Calculated properties

With rSCAN, we obtain for hexagonal Sr2Pd5Cd5 [P-6m2] (under biaxial strain of +1.2% in the (0001) plane) a density of states N(E) averaged over approximately EF ± 0.4 eV of 0.390 states/eV per atom.

With PBE, we obtain for trigonal MgZn3O4 [P3m1] a calculated Eg of 1.27 eV. When Mg0.25Zn0.75O (alloy, wurtzite, P63mc) is measured, the band gap is 3.8 eV (film, 300 K, optical absorption).

With LDA, we obtain for Ge3Si [P3m1] (-0.5% uniaxial strain along [0001]) a volume of 21.1 Å3/atom.

Calculations on WNbC2 [P4/mmm] (on the lattice of TaNbC2) with PET-OMat-S (machine-learned potential) yield a c44 of 122.0 GPa, a ν_VRH of 0.267, a longitudinal wave velocity of the polycrystalline aggregate of 6.488 km s⁻¹, an isotropic aggregate VS of 3.659 km s⁻¹ and an elastic-constant Debye temperature TD of 539.6 K.

Calculations on alpha-ThSi2-type SrSi2 (uniaxial strain ∥ [001]: -2.4%) with CHGNet 0.3.0 (machine-learned potential) yield a volume of 23.2 Å3/atom. In experiments on unstrained SrSi2 (I41/amd), the volume is 22.63 Å³/atom (diffraction).

Calculations on rhombohedral AlCu [R-3m] (biaxially strained by -3% in the (0001) plane, cell otherwise fixed) with optB88-vdW yield a density of states N(E) averaged over approximately EF ± 0.2 eV of 0.321 states/eV per atom, an average Fermi velocity of 9.115 10⁵ m/s, a strain energy of 18.31 meV/atom and a mean in-plane stress σ∥ (positive = tensile) of -7.736 GPa.

Calculations on rhombohedral AlBN2 [R3m] (under biaxial strain of -1% in the (0001) plane) with PBEsol (remark: doubtful) yield an orientationally averaged effective hole mass (harmonic average) of 0.714 m_0.

With vdW-DF-cx, we obtain for Na2Hg2CSe [P-6m2] (remark: doubtful: it relaxed to a cell whose proportions differ from the given one's by over 8%) a density of states N(E) averaged over approximately EF ± 0.2 eV of 0.354 states/eV per atom.